* 2H-molybdenum(IV) telluride (P63/mmc), under biaxial strain of +2% in the (0001) plane: r2SCAN+rVV10 volume per atom 26.5 A^3/atom; vs observed: unstrained MoTe2 (P63/mmc): volume 24.96 Å³/atom (diffraction)
* Pb4SSeTe2 (Pmm2), -1.6% biaxial strain in the (010) plane: PET-OMAD-S (machine-learned potential) volume per atom 29.4 A^3/atom
* LaZn2 (P6/mmm): r2SCAN meta-GGA volume per atom 22.8 A^3/atom; vs observed: LaZn2 (Imma): volume 23.00 Å³/atom (diffraction)
* Pt4PbBi2Sb (Pmm2), under biaxial strain of +1.5% in the (001) plane: GGA-PBE volume per atom 23.3 A^3/atom
* Cs2LiScCl6 (R-3m): MACE-MPA-0 (machine-learned potential) volume per atom 29.1 A^3/atom; vs observed: volume 27.66 Å³/atom (diffraction)
* TaNb2HfC3 (R3m): MACE-MPA-0 (machine-learned potential) volume per atom 12.9 A^3/atom
* W2Mo3N5 (P-6m2): GGA-PBEsol volume per atom 10.0 A^3/atom
* 4H-metallic silver, under biaxial strain of +1.2% in the (0001) plane: GFN1-xTB (tight binding) volume per atom 19.1 A^3/atom; vs observed: unstrained Ag (P63/mmc): volume 18.04 Å³/atom (diffraction)